DFT results

1. PtTe4V [P2/m], ε_[001] = -1.5%, uniaxial: DFT-LDA magnetic moment 0.26 Bohr magnetons per atom
2. YScIn2N4 [P2/m]: DFT (PBE) (remark: doubtful: it includes the strain energy of another functional's geometry) enthalpy of formation -0.70 eV atom⁻¹
3. Cu [Fm-3m]: DFT (r2SCAN) volume 11.6 A^3/atom; vs experiment: volume 11.81 Å³/atom (diffraction)
4. ZrMo2O8, sheet, +2% biaxial strain in its plane: DFT (r2SCAN) (remark: doubtful) hole conductivity effective mass (directional harmonic mean) 5.729 m_0, energy difference ΔE with respect to the unstrained lattice 5.007 meV per atom
5. SeZn [P63mc], in the unit cell of ZnS: DFT (PBE) C33 168.4 GPa, C44 18.65 GPa
6. O2Si [C2/c], -2.25% biaxial strain in (001), no Poisson relaxation: hybrid DFT (HSE06) calculated band gap 7.41 eV; vs experiment: unstrained O2Si (amorphous, fused silica): band gap 9.0 eV (298 K)
7. Hf2Se8TaZr [P2/m], ε_[010] = -1%, uniaxial: PBE+D3(BJ) volume 23.1 A^3/atom
8. SSe3W2 [C2/m], [010]–[100] shear strain: +4.5%: HSE06@PBE calculated direct band gap 1.780 eV